First-principles data

CdPbSnTe3 (space group P3m1), +2.4% equibiaxial strain in (0001) by HSEsol => computed electronic band gap 0.41 eV
C14H14N4O6 (space group P-1), +2.4% uniaxial strain along [010] by RS-DDH => computed electronic band gap 5.17 eV
C30H36Br2N2O4 (space group P-1), under 1.5 GPa pressure by HISS => computed electronic band gap 2.18 eV
Br5Cs2Li2Na (space group P1), ε_[100] = +3%, uniaxial by HSE06 => computed electronic band gap 5.40 eV
Ba2HIO (space group C2/m) by r²SCAN => computed electronic band gap 3.35 eV
Bi2O4Sr (space group R-3m) by HSE06+D3 => computed electronic band gap 3.33 eV
Hf5ZrS3 (space group R3) by HSE06 => computed electronic band gap 0.00 eV
Al2SSe (space group P2/m) by HSE06 => computed electronic band gap 2.42 eV
O2PbS2SrZn2 (space group P3m1), ε_[11-20] = -1.2%, uniaxial by DD-r²SCANH => computed electronic band gap 3.77 eV
CoGeMo (space group P63mc), under 6 GPa pressure by SCAN => computed electronic band gap 0.00 eV
F6NO2V (space group Cmmm) by HSE06+D3 => computed electronic band gap 5.12 eV
GePb4Sn (space group P-3m1), under 2 GPa pressure by LAK => computed electronic band gap 0.00 eV
Ga8Se3Te5 (space group Pm), ordered Pm structure with 53% unlike-atom pairs by HSE06+D3 => computed electronic band gap 1.24 eV
AgScSe2 (space group P-3m1) by WC => computed electronic band gap 0.61 eV
GaLiS2 (space group I-42d) by HSE06 => computed electronic band gap 4.25 eV [measured: GaLiS2 (Pna21): band gap = 4.15 eV]
N-Nb2O5 by HSE06 => computed electronic band gap 3.20 eV [measured: Nb2O5 (phase not stated): band gap = 3.4 eV (n-type)]
GaInMgO4 (space group R3m) by AM05 => computed electronic band gap 2.10 eV
CrTi2 (space group I4/mmm) by TASK => computed electronic band gap 0.00 eV
Au2SSe2Si (space group Cmc21) by RS-DDH => computed electronic band gap 2.11 eV
hexagonal LiO, initial space group P63/mmc by HSE12s => computed electronic band gap 4.94 eV [measured: optical gap = 3.0 eV (powder, 295 K, UV/Vis diffuse reflectance)]
ScRhGeAl4 (space group P4/mmm) by MS0 => computed electronic band gap 0.00 eV